Computed values

C1 O3 Rb2 (P2_1/c, no. 14)
functional: HSE06
average volume per atom: 18.8 Å³/atom
measured: volume = 17.97 Å³/atom (diffraction)

Br2 La1 S2 Sb1 (P2_1/c, no. 14)
functional: RPBE
remark: it relaxed far from the starting structure
average volume per atom: 37.5 Å³/atom
measured: volume = 28.48 Å³/atom (diffraction)

Al2 Mn3 O12 Si3 (Ia-3d, no. 230)
functional: B3LYP
average volume per atom: 10.0 Å³/atom
measured: volume = 9.78 Å³/atom (205 K, diffraction)

Cs1 Ge1 Se4 Sm1 (P2_12_12_1, no. 19)
functional: PBEsol
average volume per atom: 30.7 Å³/atom
measured: volume = 31.04 Å³/atom (298 K, diffraction)

perovskite KNiF3 (Pm-3m, no. 221)
functional: vdW-DF-cx
average volume per atom: 12.8 Å³/atom

hcp Er
functional: r2SCAN
average volume per atom: 31.2 Å³/atom
measured: volume = 30.64 Å³/atom (diffraction)

phenacite (Be2SiO4)
functional: rev-vdW-DF2
average volume per atom: 8.9 Å³/atom
measured: volume = 8.82 Å³/atom (diffraction)

α-GaN
functional: PBEsol
average volume per atom: 11.4 Å³/atom
measured: volume = 11.52 Å³/atom (diffraction)

C15 HoPt2
functional: MACE-MPA-0 (a learned potential that was trained on PBE), at its own relaxed structure and not DFT's
average volume per atom: 18.8 Å³/atom
measured: volume = 18.19 Å³/atom (diffraction)

L12 FePd3 (Pm-3m)
functional: vdW-DF3-opt2
average volume per atom: 14.3 Å³/atom

AlB2-type HoB2
functional: PBE0
average volume per atom: 11.8 Å³/atom
measured: volume = 11.85 Å³/atom (diffraction)

B20 CoSi (P213)
functional: r2SCAN
average volume per atom: 10.5 Å³/atom